Relaxed structures from a DFT study of GaP (F-43m) with O on 3.12% of the P sites (7.7×10²⁰ cm⁻³); periodic array of neutral dopants, at the undoped r2SCAN lattice

They can include metastable forms, forms that only their symmetry keeps from distorting, and reference structures, such as a clean host or a free molecule. Many lattices were held, and may come from another functional.

A doped cell (32 Ga, 1 O and 31 P atoms), relaxed in r2SCAN on the undoped crystal's lattice:
64
Lattice="10.904 0 0 0 10.904 0 0 0 10.904" pbc="T T T"
Ga 5.457 0 0
Ga 2.707 2.707 0.002
Ga 8.178 2.721 0
Ga 0 5.457 0
Ga 5.47 5.47 0.002
Ga 2.721 8.178 0
Ga 8.3 8.3 0.122
Ga 10.782 10.782 0.122
P 1.321 1.321 1.364
P 6.857 1.321 1.362
P 4.089 4.089 1.363
P 9.541 4.089 1.363
P 1.321 6.857 1.362
P 6.857 6.857 1.364
P 4.089 9.541 1.363
O 9.541 9.541 1.363
Ga 10.782 8.3 2.604
Ga 8.3 10.782 2.604
Ga 2.721 0 2.726
Ga 0 2.721 2.726
Ga 5.47 2.707 2.724
Ga 2.707 5.47 2.724
Ga 8.178 5.457 2.726
Ga 5.457 8.178 2.726
P 9.542 1.321 4.047
P 9.54 6.857 4.047
P 1.321 9.542 4.047
P 6.857 9.54 4.047
P 4.091 1.359 4.085
P 1.359 4.091 4.085
P 6.819 4.087 4.085
P 4.087 6.819 4.085
Ga 0 0 5.447
Ga 8.18 2.707 5.433
Ga 10.902 5.47 5.433
Ga 2.707 8.18 5.433
Ga 8.178 8.178 5.447
Ga 5.47 10.902 5.433
Ga 2.725 2.725 5.451
Ga 5.452 5.452 5.451
P 1.359 1.359 6.817
P 6.819 1.359 6.813
P 4.089 4.089 6.815
P 9.541 4.089 6.815
P 1.359 6.819 6.813
P 6.819 6.819 6.817
P 4.089 9.541 6.815
P 9.541 9.541 6.815
Ga 8.178 0 8.183
Ga 5.452 2.725 8.178
Ga 10.902 2.707 8.196
Ga 2.725 5.452 8.178
Ga 8.18 5.47 8.196
Ga 0 8.178 8.183
Ga 5.47 8.18 8.196
Ga 2.707 10.902 8.196
P 4.087 1.359 9.545
P 1.359 4.087 9.545
P 6.819 4.091 9.545
P 4.091 6.819 9.545
P 9.54 1.321 9.583
P 9.542 6.857 9.583
P 1.321 9.54 9.583
P 6.857 9.542 9.583
